{"compound": "HfAlC₂", "space_group": "P4/mmm, No. 123", "method": "PET-OMAD-S (machine-learned potential)", "C44 [GPa]": 73.20, "Voigt-Reuss-Hill Poisson ratio ν_VRH": 0.280, "longitudinal wave speed cL in a polycrystal [km s⁻¹]": 6.505, "polycrystalline shear wave velocity [km s⁻¹]": 3.594, "ΘD (elastic) [K]": 532.0}
{"compound": "Ga₆N₅P", "space_group": "P3m1, No. 156", "method": "GFN1-xTB (tight binding)", "C44 [GPa]": 33.28, "Voigt-Reuss-Hill Poisson ratio ν_VRH": 0.288, "estimated Vickers hardness (empirical correlation) [GPa]": 6.329, "longitudinal wave speed cL in a polycrystal [km s⁻¹]": 5.365, "polycrystalline shear wave velocity [km s⁻¹]": 2.925, "ΘD (elastic) [K]": 396.8}
{"compound": "MgCdCo2O4", "space_group": "R3m", "method": "PET-OMat-S (machine-learned potential)", "C44 [GPa]": 28.28, "Voigt-Reuss-Hill Poisson ratio ν_VRH": 0.368, "longitudinal wave speed cL in a polycrystal [km s⁻¹]": 5.567, "polycrystalline shear wave velocity [km s⁻¹]": 2.542, "ΘD (elastic) [K]": 359.4}
{"compound": "In₂BP₂As", "space_group": "I4̄m2, No. 119", "method": "DFT-PBEsol", "C44 [GPa]": 38.01, "Voigt-Reuss-Hill Poisson ratio ν_VRH": 0.322, "estimated Vickers hardness (empirical correlation) [GPa]": 4.880, "longitudinal wave speed cL in a polycrystal [km s⁻¹]": 4.951, "polycrystalline shear wave velocity [km s⁻¹]": 2.539, "ΘD (elastic) [K]": 307.7}
{"compound": "GaAs (gallium(III) arsenide)", "space_group": "R3̄m, No. 166", "method": "DFT-PBE", "C44 [GPa]": 33.36, "Voigt-Reuss-Hill Poisson ratio ν_VRH": 0.223, "estimated Vickers hardness (empirical correlation) [GPa]": 5.501, "longitudinal wave speed cL in a polycrystal [km s⁻¹]": 4.586, "polycrystalline shear wave velocity [km s⁻¹]": 2.738, "ΘD (elastic) [K]": 309.8, "experiment": "GaAs (F-43m): Poisson's ratio 0.24, microindentation hardness 720 kgf/mm², longitudinal speed of sound 5.15 km/s (acoustic velocity for backward Brillouin scattering), transverse speed of sound 3.35 km/s (single crystal, 300 K, piezoelectrically active shear mode), Debye temperature 344 K (0 K)"}
{"compound": "In₂PAs", "space_group": "P4̄m2, No. 115", "method": "SevenNet-0 (machine-learned potential)", "C44 [GPa]": 24.59, "Voigt-Reuss-Hill Poisson ratio ν_VRH": 0.308, "estimated Vickers hardness (empirical correlation) [GPa]": 3.336, "longitudinal wave speed cL in a polycrystal [km s⁻¹]": 3.983, "polycrystalline shear wave velocity [km s⁻¹]": 2.098, "ΘD (elastic) [K]": 230.7}
{"compound": "omega-phase niobium metal", "method": "DFT-PBEsol", "C44 [GPa]": -3.37}
{"compound": "GaLuO₃", "space_group": "R32, No. 155", "method": "MACE-MPA-0+D3(BJ) (machine-learned potential)", "C44 [GPa]": 69.62, "Voigt-Reuss-Hill Poisson ratio ν_VRH": 0.325, "longitudinal wave speed cL in a polycrystal [km s⁻¹]": 5.820, "polycrystalline shear wave velocity [km s⁻¹]": 2.965, "ΘD (elastic) [K]": 436.8}
{"compound": "InAl2N3", "space_group": "P3m1", "method": "MACE-MPA-0 (machine-learned potential)", "C44 [GPa]": 71.18, "Voigt-Reuss-Hill Poisson ratio ν_VRH": 0.289, "estimated Vickers hardness (empirical correlation) [GPa]": 13.14, "longitudinal wave speed cL in a polycrystal [km s⁻¹]": 7.837, "polycrystalline shear wave velocity [km s⁻¹]": 4.271, "ΘD (elastic) [K]": 615.6}
{"compound": "TiWGe", "space_group": "P-62m", "method": "PET-OMat-S (machine-learned potential)", "C44 [GPa]": 86.85, "Voigt-Reuss-Hill Poisson ratio ν_VRH": 0.329, "longitudinal wave speed cL in a polycrystal [km s⁻¹]": 5.145, "polycrystalline shear wave velocity [km s⁻¹]": 2.595, "ΘD (elastic) [K]": 344.4}
{"compound": "face-centered cubic platinum", "method": "DFT-PBEsol", "C44 [GPa]": 76.56, "Voigt-Reuss-Hill Poisson ratio ν_VRH": 0.395, "longitudinal wave speed cL in a polycrystal [km s⁻¹]": 4.184, "polycrystalline shear wave velocity [km s⁻¹]": 1.746, "ΘD (elastic) [K]": 238.3, "experiment": "C44 76.5 GPa (single crystal, 300 K), Poisson's ratio 0.387 (polycrystal, 291 K, cast), longitudinal speed of sound 4.08 km/s (ultrasonic), transverse speed of sound 1730 m/s (293 K), Debye temperature 240 K (calorimetric, low-temperature limit)"}
{"compound": "TiVCu3In3", "space_group": "P4mm", "method": "SevenNet-0 (machine-learned potential)", "remark": "doubtful: it relaxed to a cell whose proportions differ from the given one's by over 8%", "C44 [GPa]": 16.96, "Voigt-Reuss-Hill Poisson ratio ν_VRH": 0.405, "longitudinal wave speed cL in a polycrystal [km s⁻¹]": 3.863, "polycrystalline shear wave velocity [km s⁻¹]": 1.546, "ΘD (elastic) [K]": 204.8}
{"compound": "InGa2P3", "space_group": "P3m1", "system": "on the lattice of InGa2As3", "method": "PET-MAD-S 1.6 (machine-learned potential)", "C44 [GPa]": 34.90, "Voigt-Reuss-Hill Poisson ratio ν_VRH": 0.168, "longitudinal wave speed cL in a polycrystal [km s⁻¹]": 4.955, "polycrystalline shear wave velocity [km s⁻¹]": 3.129, "ΘD (elastic) [K]": 352.0}
{"compound": "Ge₂Si₃C₃Sn₂", "space_group": "R3m, No. 160", "method": "PET-OMat-S (machine-learned potential)", "C44 [GPa]": 52.91}
{"compound": "GaWN₂", "space_group": "P6₃/mmc, No. 194", "method": "SevenNet-l3i5 (machine-learned potential)", "C44 [GPa]": 25.10, "max. Γ phonon freq. (computed cell) [1/cm]": 653.9, "Voigt-Reuss-Hill Poisson ratio ν_VRH": 0.437, "longitudinal wave speed cL in a polycrystal [km s⁻¹]": 6.943, "polycrystalline shear wave velocity [km s⁻¹]": 2.318, "ΘD (elastic) [K]": 356.7}
{"compound": "HfMnB", "space_group": "P6̄2m, No. 189", "method": "MACE-MPA-0 (machine-learned potential)", "C44 [GPa]": 141.2}
{"compound": "PbSnO₂S", "space_group": "P4/mmm, No. 123", "method": "SevenNet-0 (machine-learned potential)", "C44 [GPa]": 26.90, "Voigt-Reuss-Hill Poisson ratio ν_VRH": 0.270, "longitudinal wave speed cL in a polycrystal [km s⁻¹]": 4.657, "polycrystalline shear wave velocity [km s⁻¹]": 2.614, "ΘD (elastic) [K]": 334.2}
{"compound": "RbSn₂AsBr₂", "space_group": "P6̄m2, No. 187", "method": "rev-vdW-DF2", "C44 [GPa]": 18.45, "Voigt-Reuss-Hill Poisson ratio ν_VRH": 0.314, "longitudinal wave speed cL in a polycrystal [km s⁻¹]": 3.103, "polycrystalline shear wave velocity [km s⁻¹]": 1.614, "ΘD (elastic) [K]": 167.2}
{"compound": "AgGaSn₂O₆", "space_group": "R3, No. 146", "method": "SevenNet-0 (machine-learned potential)", "C44 [GPa]": 32.70, "Voigt-Reuss-Hill Poisson ratio ν_VRH": 0.349, "longitudinal wave speed cL in a polycrystal [km s⁻¹]": 5.401, "polycrystalline shear wave velocity [km s⁻¹]": 2.601, "ΘD (elastic) [K]": 377.0}
{"compound": "CaCr2PAs", "space_group": "I4mm", "method": "MACE-MPA-0 (machine-learned potential)", "remark": "doubtful: it relaxed to a cell whose proportions differ from the given one's by over 8%", "C44 [GPa]": 22.72, "Voigt-Reuss-Hill Poisson ratio ν_VRH": 0.320, "longitudinal wave speed cL in a polycrystal [km s⁻¹]": 4.417, "polycrystalline shear wave velocity [km s⁻¹]": 2.275, "ΘD (elastic) [K]": 292.4}
{"compound": "RuCo₂PdSi₈", "space_group": "P4/mmm, No. 123", "method": "MACE-MPA-0 (machine-learned potential)", "C44 [GPa]": 69.74, "Voigt-Reuss-Hill Poisson ratio ν_VRH": 0.387, "longitudinal wave speed cL in a polycrystal [km s⁻¹]": 6.402, "polycrystalline shear wave velocity [km s⁻¹]": 2.753, "ΘD (elastic) [K]": 382.8}
{"compound": "Hg₅S₄Se", "space_group": "R3m, No. 160", "method": "MACE-MPA-0 (machine-learned potential)", "C44 [GPa]": 11.76}
{"compound": "Ag2CdGeSe4", "space_group": "I-42m", "method": "DFT-PBE", "C44 [GPa]": 20.11, "Voigt-Reuss-Hill Poisson ratio ν_VRH": 0.358, "longitudinal wave speed cL in a polycrystal [km s⁻¹]": 3.479, "polycrystalline shear wave velocity [km s⁻¹]": 1.635, "ΘD (elastic) [K]": 182.0}
{"compound": "rock-salt ZrN", "space_group": "Fm-3m", "method": "DFT-PBE", "C44 [GPa]": 117.2, "experiment": "C44 138 GPa (295 K, neutron scattering)"}
{"compound": "In₆P₃As₂Sb", "space_group": "P4̄m2, No. 115", "method": "PET-OMAD-S (machine-learned potential)", "C44 [GPa]": 33.88, "Voigt-Reuss-Hill Poisson ratio ν_VRH": 0.301, "estimated Vickers hardness (empirical correlation) [GPa]": 3.823, "longitudinal wave speed cL in a polycrystal [km s⁻¹]": 4.110, "polycrystalline shear wave velocity [km s⁻¹]": 2.195, "ΘD (elastic) [K]": 241.1}
{"compound": "Li₂TaSbO₆", "space_group": "R3, No. 146", "method": "SevenNet-0 (machine-learned potential)", "C44 [GPa]": 106.0, "Voigt-Reuss-Hill Poisson ratio ν_VRH": 0.220, "longitudinal wave speed cL in a polycrystal [km s⁻¹]": 6.255, "polycrystalline shear wave velocity [km s⁻¹]": 3.746, "ΘD (elastic) [K]": 558.6}
{"compound": "rock-salt vanadium monocarbide", "method": "DFT-PBE", "C44 [GPa]": 185.8, "Voigt-Reuss-Hill Poisson ratio ν_VRH": 0.219, "longitudinal wave speed cL in a polycrystal [km s⁻¹]": 10.06, "polycrystalline shear wave velocity [km s⁻¹]": 6.038, "ΘD (elastic) [K]": 954.6, "experiment": "Poisson's ratio 0.22 (cubic)"}
{"compound": "Sr2HfFeO6", "space_group": "Fm-3m", "method": "DFT-PBEsol", "C44 [GPa]": 92.47, "largest local spin magnetic moment μ_spin [μB]": 1.655, "Voigt-Reuss-Hill Poisson ratio ν_VRH": 0.258, "longitudinal wave speed cL in a polycrystal [km s⁻¹]": 6.863, "polycrystalline shear wave velocity [km s⁻¹]": 3.918, "ΘD (elastic) [K]": 567.6}
{"compound": "NbAs", "space_group": "I41md", "method": "DFT (LDA)", "C44 [GPa]": 76.24, "Voigt-Reuss-Hill Poisson ratio ν_VRH": 0.292, "longitudinal wave speed cL in a polycrystal [km s⁻¹]": 6.101, "polycrystalline shear wave velocity [km s⁻¹]": 3.309, "ΘD (elastic) [K]": 426.9, "experiment": "Debye temperature 450 K (Weyl semimetal phase, single crystal, calorimetric, thermal relaxation calorimetry)"}
{"compound": "Al₃PAs₂", "space_group": "P6₃mc, No. 186", "method": "GFN1-xTB (tight binding)", "C44 [GPa]": 24.91}
{"compound": "BaAlGaO₃Br₂", "space_group": "P6̄2c, No. 190", "method": "SevenNet-0 (machine-learned potential)", "C44 [GPa]": 7.91, "Voigt-Reuss-Hill Poisson ratio ν_VRH": 0.270}
{"compound": "Cd₂HgZnTe₄", "space_group": "P3m1, No. 156", "method": "SevenNet-0 (machine-learned potential)", "C44 [GPa]": 9.34, "Voigt-Reuss-Hill Poisson ratio ν_VRH": 0.367, "longitudinal wave speed cL in a polycrystal [km s⁻¹]": 2.865, "polycrystalline shear wave velocity [km s⁻¹]": 1.313, "ΘD (elastic) [K]": 135.0}